{"compound": "K4Cu2AsSb", "space_group": "Amm2", "method": "HSE06 hybrid DFT", "calculated largest energy gap near the Fermi level [eV]": 1.711, "calculated highest occupied to lowest unoccupied eigenvalue gap [eV]": 1.711}
{"compound": "Cd6S2Se3Te", "space_group": "Cm", "method": "GW (G0W0@r2SCAN)", "calculated largest energy gap near the Fermi level [eV]": 1.106, "calculated highest occupied to lowest unoccupied eigenvalue gap [eV]": 1.106}
{"compound": "LiNb3O8", "space_group": "Cm", "system": "Mg substituting for Li, 1 in 4", "method": "DD-RSH-CAM", "calculated largest energy gap near the Fermi level [eV]": 3.738, "calculated highest occupied to lowest unoccupied eigenvalue gap [eV]": 0.000, "observed": "undoped LiNb3O8 (P21/c): band gap 3.89 eV (powder, optical absorption edge)"}
{"compound": "SrMg2F6", "space_group": "P-31m", "system": "cadmium-for-magnesium substitution, 1-in-6 replacement", "method": "DD-r2SCANH", "calculated largest energy gap near the Fermi level [eV]": 11.67, "calculated highest occupied to lowest unoccupied eigenvalue gap [eV]": 11.67}
{"compound": "argutite (germanium oxide)", "system": "iridium-for-germanium substitution, 1-in-16 replacement", "method": "HISS", "remark": "doubtful", "calculated largest energy gap near the Fermi level [eV]": 2.903, "observed": "undoped GeO2 (rutile, P42/mnm): band gap 4.68 eV (10 K, optical absorption)"}
{"compound": "β-TaNO", "space_group": "P2_1/c", "system": "tellurium-for-tantalum substitution, 12.5% Te doping", "method": "mTASK", "calculated largest energy gap near the Fermi level [eV]": 1.368, "calculated highest occupied to lowest unoccupied eigenvalue gap [eV]": 0.000, "observed": "undoped TaNO (P21/c): band gap 2.5 eV"}
{"compound": "tetragonal hafnium dioxide", "system": "gadolinium-for-hafnium substitution, 1-in-8 replacement", "method": "HSE06 hybrid DFT", "calculated largest energy gap near the Fermi level [eV]": 6.042, "calculated highest occupied to lowest unoccupied eigenvalue gap [eV]": 0.000, "total spin moment per cell [Bohr magnetons]": 6, "highest spin moment of any atom [Bohr magnetons]": 6.821, "observed": "undoped HfO2 (amorphous): band gap 5.7 eV (electron energy loss spectroscopy)"}
{"compound": "skippenite (Bi2Se2Te)", "space_group": "R-3m", "system": "scandium-for-bismuth substitution, 1-in-14 replacement", "method": "DD-r2SCANH", "calculated largest energy gap near the Fermi level [eV]": 1.464, "calculated highest occupied to lowest unoccupied eigenvalue gap [eV]": 1.464, "observed": "undoped Bi2Se2Te (alloy, R-3m): band gap 0.25 eV (ARPES at 10-80 K)"}
{"compound": "In6N5As", "space_group": "P31m", "system": "neutral antisite arsenic on the indium sublattice (site 2 of 3), supercell of 36 atoms", "method": "HSE06 hybrid DFT", "calculated largest energy gap near the Fermi level [eV]": 0.216, "calculated highest occupied to lowest unoccupied eigenvalue gap [eV]": 0.000}
{"compound": "Sr3PbTe4", "space_group": "P4/mmm", "method": "evGW0@r2SCAN", "calculated largest energy gap near the Fermi level [eV]": 1.838, "calculated highest occupied to lowest unoccupied eigenvalue gap [eV]": 1.838}
{"compound": "chalcostibite copper antimony disulfide", "method": "GGA-PBEsol", "calculated largest energy gap near the Fermi level [eV]": 0.615, "calculated highest occupied to lowest unoccupied eigenvalue gap [eV]": 0.615, "observed": "optical gap 1.5 eV (surface oxidised to antimony oxide, optical measurements)"}
{"compound": "Ti2VO6", "space_group": "P42/mnm", "system": "neutral O vacancy (site 2 of 2), 36-atom cell", "method": "HSE06 hybrid DFT", "remark": "doubtful", "calculated largest energy gap near the Fermi level [eV]": 0.919}
{"compound": "Rb2KMnF6", "space_group": "I4/m", "system": "neutral fluorine-site vacancy (6-fold site), supercell of 30 atoms", "method": "HISS", "remark": "doubtful", "calculated largest energy gap near the Fermi level [eV]": 1.582}
{"compound": "Ga2AlP2As", "space_group": "P3m1", "method": "evGW0@r2SCAN", "calculated largest energy gap near the Fermi level [eV]": 1.844, "calculated highest occupied to lowest unoccupied eigenvalue gap [eV]": 1.844}
{"compound": "In3Al2N5", "space_group": "Imm2", "system": "neutral Al vacancy, 30-atom cell", "method": "r2SCAN meta-GGA", "calculated largest energy gap near the Fermi level [eV]": 0.217, "calculated highest occupied to lowest unoccupied eigenvalue gap [eV]": 0.217, "observed": "Al0.40In0.60N (alloy, P63mc): optical gap 2.3 eV (film, 298 K, apparent gap, high residual carrier concentration, optical transmittance)"}
{"compound": "Mg2CdHgSe4", "space_group": "I-42m", "method": "r2SCAN0", "calculated largest energy gap near the Fermi level [eV]": 2.908, "calculated highest occupied to lowest unoccupied eigenvalue gap [eV]": 2.908}
{"compound": "AgCuCdSiS4", "space_group": "I-4", "system": "Au substituting for Cd, 1 in 4", "method": "r2SCAN meta-GGA", "calculated largest energy gap near the Fermi level [eV]": 1.155, "calculated highest occupied to lowest unoccupied eigenvalue gap [eV]": 0.000}
{"compound": "LiFeCl4", "space_group": "I-4", "method": "HSE06 hybrid DFT", "calculated largest energy gap near the Fermi level [eV]": 3.552, "calculated highest occupied to lowest unoccupied eigenvalue gap [eV]": 3.552, "highest spin moment of any atom [Bohr magnetons]": 4.020}
{"compound": "tetragonal perovskite strontium hafnate", "system": "tantalum-for-strontium substitution, 1-in-8 replacement", "method": "HSEsol", "calculated largest energy gap near the Fermi level [eV]": 3.614, "calculated highest occupied to lowest unoccupied eigenvalue gap [eV]": 1.544, "total spin moment per cell [Bohr magnetons]": 3, "highest spin moment of any atom [Bohr magnetons]": 1.875, "observed": "undoped SrHfO3 (cubic perovskite, Pm-3m): band gap 6.1 eV"}
{"compound": "Rb2Ti6O13", "space_group": "C2/m", "method": "HSE06 hybrid DFT", "calculated largest energy gap near the Fermi level [eV]": 4.359, "calculated highest occupied to lowest unoccupied eigenvalue gap [eV]": 4.359}
{"compound": "bixbyite indium sesquioxide", "system": "rhodium-for-indium substitution (site 1 of 2), 1-in-16 replacement", "method": "MS0", "calculated largest energy gap near the Fermi level [eV]": 0.891, "calculated highest occupied to lowest unoccupied eigenvalue gap [eV]": 0.652, "observed": "undoped In2O3 (cubic, Ia-3): band gap 2.8 eV"}
{"compound": "Ge", "space_group": "P43212", "system": "Te substituting for Ge (site 2 of 2), 2.08% Te", "method": "HSE06 hybrid DFT", "calculated largest energy gap near the Fermi level [eV]": 0.395}
{"compound": "ordered Cd0.5Zn0.5Se", "space_group": "Pmn2_1", "system": "neutral selenium-site vacancy (next to 3 Cd and 1 Zn), supercell of 32 atoms", "method": "DD-r2SCANH", "calculated largest energy gap near the Fermi level [eV]": 2.618, "calculated highest occupied to lowest unoccupied eigenvalue gap [eV]": 2.618, "observed": "undoped Cd0.5Zn0.5Se (alloy, F-43m): band gap 2.1 eV (experimental value quoted from Adachi's 2009 compilation)"}
{"compound": "scheelite-type yttrium orthovanadate", "method": "GGA-PBEsol", "calculated largest energy gap near the Fermi level [eV]": 2.774, "calculated highest occupied to lowest unoccupied eigenvalue gap [eV]": 2.774, "observed": "YVO4 (I41/amd): band gap 3.5 eV"}